Calculated properties

r²SCAN+rVV10 predicts that Zn3AlAsTe3 (R3m) has an ε(0) of 10.7.
HSE06 predicts that defect chalcopyrite mercury indium selenide has a net spin moment of 0.00 μB/atom.
r2SCAN gives CaCu5 (P6/mmm) a solar absorptance of a flat surface of 27 %, a −ε′/ε″ (555 nm) of 0.92, a R at 555 nm of 64 %, a T_vis (daylight, 10 nm thick film) of 37 %, a reflectance difference between polarizations at 555 nm of 15 points and a ratio of the second-largest to the largest principal plasma energy of 0.68.
HSE06 predicts that tetragonal Ba3TiS5 (#140) has a computed lowest direct bandgap of 2.21 eV.
r²SCAN+rVV10 gives monoclinic CsIn5Te8 (#12) a volume per atom of 34.8 Å³ per atom.
r2SCAN predicts that ScNi4Au (F-43m) (remark: the magnetic order is undecided) has a largest atom-resolved magnetic moment of 0.38 μ_B, a saturation magnetization of 0.19 T, a magnitude of the spin polarization at the Fermi level of 61 % and an E(lowest non-FM order) − E(FM) of 1 meV per magnetic atom.
r2SCAN gives orthorhombic YNbCo2Ge2Si2 (#71) a lowest intraband plasma frequency over all polarization directions of 2.11 eV, a plasma frequency maximized over polarization directions of 3.02 eV, a ρ × λ of 23.9 10⁻¹⁶ Ω m², a resistivity times electron mean free path along the axis where the product is smallest of 17.8 10⁻¹⁶ Ω m², a worst-axis ρλ product of 38.3 10⁻¹⁶ Ω m² and an RMS Fermi velocity vF,rms of 3.30 10⁵ m/s.
G₀W₀@r²SCAN gives PbFCl-type CaHCl (P4/nmm) a computed min. direct gap (G0W0, incl. SOC) of 6.45 eV and a computed difference between the direct and fundamental band gaps (G0W0+SOC) of 0.00 eV.
r²SCAN+rVV10, averaged at 300 K gives tetragonal CsSnICl2 (#127) an average hole effective mass of 0.11 mₑ.
r2SCAN predicts that olivine-type Mg2SnS4 has a net spin moment of 0.00 μB/atom.
DD-r²SCANH with spin-orbit coupling gives cubic Cs2NaYH6 (#225) a computed Eg of 5.32 eV.
a learned potential, harmonic, on a structure that the potential relaxed and DFT didn't predicts that monoclinic IrBiAs (#14) has a lowest zone-center optical phonon frequency (MLIP, imaginary shown as negative) of 70 cm⁻¹, a MLIP highest zone-center phonon frequency without the non-analytical correction of 291 cm⁻¹, a lowest phonon frequency at cell-doubling wavevectors from a machine-learning potential (negative if imaginary) of 47 cm⁻¹, a wavenumber of the largest imaginary mode from a machine-learned force field (written as negative, 0 if absent) of 0 cm⁻¹, a MLIP maximum phonon frequency of 291 cm⁻¹ and a ⟨ωph⟩ (ML potential) of 158 cm⁻¹.
optB86b-vdW predicts that rhombohedral ordered Mg0.5Hg0.5Br2 (#166) has a ρ_calc of 5.32 g cm⁻³.
PBEsol, for the best-conducting or the mean polarisation predicts that monoclinic CaHf2S4 (#10) (wavelength: 633, thickness: 10) has a lowest plasmon energy (best-conducting or mean polarization) of 1.81 eV.
the Bethe-Salpeter equation (on r²SCAN's bands) predicts that Cs2NaRhCl6 (Fm-3m) has a BSE binding energy of the lowest singlet exciton of 2.059 eV, an E(first non-dark singlet) − E(S1) of 1828 meV and a ΔEST of 416.5 meV.
r2SCAN gives hexagonal trilithium niobate (#186) a volume per atom of 11.1 Å³ per atom. Experiment gives Li3NbO4 (C2/m) a volume of 9.48 Å³/atom (300 K, diffraction).
PBEsol predicts that cubic Nb3Os (#225) has an electron-phonon resistivity at 300 K along the direction of highest conductivity of 6.53 micro-ohm cm, an electrical resistivity anisotropy ratio (max/min) of 1.00, a Ziman resistivity ρe-ph at T = 77 K of 0.76 micro-ohm cm, a temperature coefficient of the phonon-limited resistivity at 300 K of 0.38 % per K, an electron mean free time in the Drude model at 300 K of 18.1 fs and a ħω_p (PBEsol) of 6.43 eV.
r2SCAN predicts that cubic LiCaRhH6 (#216) has a volume per atom of 9.4 Å³ per atom.
at 0 K, the Pockels tensor predicts that trigonal ThZr(CN2)N2 (#164) has a largest clamped electro-optic coefficient of 0.00 pm/V, a maximum clamped EO figure of merit n³r/εr (εr in the field direction) of 0.00 pm/V and a clamped n³r along the optimal direction of 0.0 pm/V.
r2SCAN predicts that monoclinic ScAsP4 (#11) has a ρ_calc of 3.48 g cm⁻³ and a cohesive energy Ec of 3.91 eV per atom.
HSE06 predicts that tetragonal Cu2Hg2AsI3 (#115) has a formation energy from the elements of -0.27 eV per atom.
r²SCAN+rVV10 gives rhombohedral lanthanum trifluoride (#167) a formation energy from the elements of -4.42 eV per atom. In the lab, LaF3 (P-3c1) shows a formation enthalpy of -4.4036 eV/atom (298 K).
PBEsol, at 300 K with vibrations predicts that orthorhombic LuNiCd5 (#63) has a vibrationally corrected PBEsol equilibrium volume at 300 K of 19.82 Å³ per atom.
r²SCAN+rVV10 gives monoclinic Hg2UO4 (#10) a lightest principal electron mass of 0.90 mₑ, an electron effective mass in the heaviest direction of 25.67 mₑ, an electron density-of-states effective mass of 2.83 mₑ, an energy of the next band above the CBM at the same k-point, relative to the CBM of 0.16 eV, a minimum energy separation to the next conduction band for states near the CBM of 0.07 eV and an effective hole mass mh* along the direction of smallest mass of 0.97 mₑ.